lacunar spinel AlV₄S₈ (space group F4̄3m) / revPBE / unit-cell edge length a 9.801 angstrom [experiment: a = 9.688 Å (single crystal, single-crystal X-ray diffraction)]
In4Se3 (space group Pnnm) / BEEF-vdW / calculated bandgap 0.2 eV [experiment: band gap 0.65 eV]